GGA-PBEsol run on MgHgS2 in P-4m2, #115, under uniaxial strain of -3% in the [001] direction, other dimensions fixed finished: calculated min. direct gap = 1.121 eV
HSE06@PBE run on InBN2 in P-4m2, +1% biaxial strain in the (110) plane, other dimensions held finished: calculated min. direct gap = 1.857 eV
GW (G₀W₀@PBE) run on zinc-blende cuprous iodide finished: calculated min. direct gap = 1.779 eV [expt.: band gap 2.95 eV (298 K)]
TASK run on ZnSe (zinc monoselenide), +2% biaxial strain in (001), no Poisson relaxation finished: calculated min. direct gap = 2.716 eV [expt.: unstrained ZnSe (sphalerite, F-43m): band gap 2.58 eV (at Γ)]
LDA (VWN) run on tetragonal rutile tin(IV) oxide finished: calculated min. direct gap = 0.806 eV [expt.: band gap 3.6 eV (tetragonal)]
GGA-PBEsol run on O3-NaCoO2 in R-3m, -0.5% biaxial strain in the (0001) plane finished: calculated min. direct gap = 0.927 eV
GGA-PBEsol run on LiBePS4 in I-4, #82 finished: calculated min. direct gap = 2.886 eV
HSE06@PBE run on GaAlN2 in P4/mmm, #123, under an applied pressure of 20 GPa finished: calculated min. direct gap = 4.180 eV
PBE0 run on w-BN in P63mc finished: calculated min. direct gap = 10.70 eV [expt.: BN (hexagonal (layered), P63/mmc): smallest direct gap 6.42 eV (film, 300 K, photocurrent excitation spectroscopy)]
GGA-PBEsol run on Al2AsP in P3m1, #156 finished: calculated min. direct gap = 1.871 eV
PBE+D3(BJ) run on CaCd2P2 in P-3m1, #164 finished: calculated min. direct gap = 1.064 eV [expt.: band gap 1.58 eV (powder, photoluminescence)]
rSCAN run on AlSb (aluminium antimonide), under an applied pressure of 0.5 GPa finished: calculated min. direct gap = 2.101 eV [expt.: AlSb (zincblende, F-43m) at ambient pressure: smallest direct gap 2.3 eV (295 K, critical point E0, electroreflectance)]
rVV10 run on SrZn2N2 in P-3m1, #164 finished: calculated min. direct gap = 0.360 eV [expt.: band gap 1.6 eV (powder)]
PBE0@PBE run on SrI2 (strontium diiodide) in Fm-3m, #225 finished: calculated min. direct gap = 4.706 eV
HSE06@PBE run on MgZnO2 in P-6m2, #187, under uniaxial strain of +2% in the [1-100] direction, other dimensions fixed finished: calculated min. direct gap = 3.740 eV [expt.: MgZnO2 (alloy, P63mc): band gap 4.5 eV (film)]
GW (G₀W₀@PBE) run on rock-salt sodium bromide in Fm-3m, #225, under an applied pressure of 1 GPa finished: calculated min. direct gap = 6.711 eV [expt.: NaBr (Fm-3m) at ambient pressure: band gap 7.1 eV]